Calculated properties

At the GGA-PBEsol level, Hg2Zn3S2Se3 (Cm) shows a unit cell dimension a of 6.986 Å, a cell parameter along the b axis of 4.034 Å and a c-axis lattice parameter of 16.91 Å.

According to GGA-PBE, InGa2Al2As2P3 (#8) has a density of 3.991 g/cm^3, a mean NN distance of 2.419 Å, a unit cell dimension a of 13.31 Å, a cell parameter along the b axis of 4.018 Å, a c-axis lattice parameter of 9.827 Å and a β (conventional cell) of 119.3 degrees.

At the r²SCAN+rVV10 level, neutral Ga on the In site (site 3 of 3) in ordered In0.5Ga0.5N (#156) (pure-element reservoirs, 36-atom supercell) (remark: doubtful: it includes the strain energy of another functional's geometry) shows an E_form of -1.4 eV.

At the vdW-DF-C09 level, a sheet of YCl (R-3m) (1 layer) shows an energy of cleavage of 0.4 J/m^2.

At the r²SCAN level, a (11-20)-oriented surface of alpha-zirconium (#194) (6.4 Å thick) (remark: doubtful: the cell's symmetry or starting geometry may have kept it from a lower structure) shows a work function of 3.2 eV. In experiments on Zr (P63/mmc), the work function is 4 eV (approximate mid-value of reported values).

At the r²SCAN+rVV10 level, a neutral O vacancy (3-fold site) in fergusonite YNbO4 (C2/c) (24-atom cell, from the pure elements) shows an E_form of 6.6 eV.

According to LDA, a (100)-oriented surface of TiNbO4 (#65) (9.9 Å thick) has a work function of 5.1 eV.

At the GGA-PBEsol level, a (110)-oriented surface of zinc-blende mercury selenide (#216) (19.9 Å thick) (remark: doubtful: it includes the strain energy of another functional's geometry) shows a surface energy σ of 0.2 J/m^2.

At the PET-OMat-S+D3(BJ) (machine-learned potential) level, a (100)-oriented surface of ordered Cd0.5Hg0.5S (#29) (7.2 Å thick) shows a surface energy σ of 0.4 J/m^2.

At the HSE06@PBE level, a (11-20)-oriented surface of wurtzite cadmium telluride (14.0 Å thick) shows a computed VBM–CBM gap of 1.9 eV. Measurements on CdTe (P63mc) find a band gap of 1.47 eV (film, UV-Vis absorption).

At the GGA-PBEsol level, a sheet of Hf4SeS3Te4 (remark: doubtful: it includes the strain energy of another functional's geometry) shows an enthalpy of mixing from the two-dimensional end members HfSeTe and HfSTe of the same structure type of 0.176 meV atom⁻¹.

According to GGA-PBEsol, a (100)-oriented surface of CaC2-type lanthanum dicarbide (9.7 Å thick) has a surface energy σ of 1.1 J/m^2.

According to GGA-PBE, BaSrZr2O6 (Fm-3m) has a mean high-frequency relative permittivity of 4.731, a static refractive index n(0) averaged over directions of 2.175 and a n_e − n_o of 0.000.

At the GGA-PBE level, a (11-20)-oriented surface of Ga3Al2NP4 (#160) (5.6 Å thick) shows an EA of 4.8 eV.

According to r²SCAN, ZnHgTe2 (Cm) has a formation energy of -0.4 eV atom⁻¹.

According to GGA-PBEsol, trirutile-type MgBi2O6 has a formation energy of -1.3 eV atom⁻¹.

According to MACE-MPA-0 (machine-learned potential), ZrPtGe2 (#51) has a volume per atom of 18 Å³/atom.

At the HSE06@PBE level, a (11-20)-oriented surface of magnesium germanium nitride (#156) (9.6 Å thick) shows a computed minimum direct band gap of 1.985 eV. Experiment gives MgGeN2 (Pna21) a band gap of 4.28 eV (film, optical transmittance).

According to rigid-ion Morse (force field), a (010)-oriented surface of ordered Mg0.5Zn0.5O (#26) (5.6 Å thick) has a surface energy σ of 1.2 J/m^2.

At the GGA-PBEsol level, scandium aluminate (#161) shows a harmonic mean of the directional hole effective masses of 1.062 mₑ, a modulus of rigidity (Hill average) of 103.3 GPa, a polycrystalline Young's modulus (Hill) of 262.3 GPa, a c11 of 383.4 GPa and a c12 of 178.1 GPa. As measured, ScAlO3 (perovskite, Pnma) has a shear modulus of 140 GPa (isotropic aggregate value).

According to LDA, a (11-20)-oriented surface of YSc2AlN4 (#160) (7.9 Å thick) has a mean NN distance of 2.060 Å, a film thickness (nucleus to nucleus) of 6.771 Å and a minimum nearest-neighbour distance of 1.861 Å.

According to LDA, a (001)-oriented surface of bridgmanite (magnesium metasilicate) (#62) (7.1 Å thick) has an E_vac − E_VBM of 7.0 eV.

According to WC, CuPt (#123) (remark: doubtful) has a DOS within ~0.4 eV of E_F of 0.831 states/eV per atom.

At the GGA-PBEsol level, Hf3Sn3O2 (#189) shows a formation energy of -1.3 eV atom⁻¹.

According to GGA-PBEsol, CsZr2As2 (#139) has a unit cell dimension a of 4.545 Å, a c-axis lattice parameter of 15.03 Å, a density of 4.975 g/cm^3, a mean NN distance of 2.936 Å and a minimum nearest-neighbour distance of 2.676 Å.

According to GGA-PBEsol, InGa5N6 (#157) has an energy relative to the composition-weighted average of InN and GaN in their P63mc forms of 15.72 meV atom⁻¹.

At the GGA-PBEsol level, a neutral Si vacancy in tetragonal SiS2 (I-42d) (24-atom cell) shows a computed widest gap in the density of states around E_F of 1.882 eV and a computed E_LUMO − E_HOMO of 1.882 eV.

At the GGA-PBE level, a (10-10)-oriented surface of hexagonal close-packed zinc (11.4 Å thick) shows a surface energy σ of 0.7 J/m^2. Experiment gives Zn (P63/mmc) a mean surface energy of 0.83 J/m² (solid-vapor, at the melting point).

According to PBE+rVV10L, a neutral Se vacancy (site 3 of 3) in monoclinic gallium(III) selenide (30-site supercell, μ_Se at the Se-rich limit) (remark: doubtful: it includes the strain energy of another functional's geometry) has an E_form of 2.5 eV.

According to WC, IrPd (#123) has a computed VBM–CBM gap of 0.0 eV.

According to SevenNet-l3i5 (machine-learned potential), C-site O (site 2 of 3) in Ti8C5 (#166) (1/10 substitution) has a substitution energy of -2.6 eV.

According to GGA-PBEsol, S-site P in a sheet of indium monosulfide (dopant: P, 5.56%) (remark: doubtful) has a total magnetization of the cell of 1 Bohr magnetons.